Benchmark for LiSrSbS3 (P21/c)

Volume. Calculations give 25.03 Å³/atom with PET-OMat-S (machine-learned potential), 24.72 Å³/atom with DFT (r2SCAN) and 25.01 Å³/atom with DFT-PBE. Experiment gives 24.18 Å³/atom (296 K, diffraction).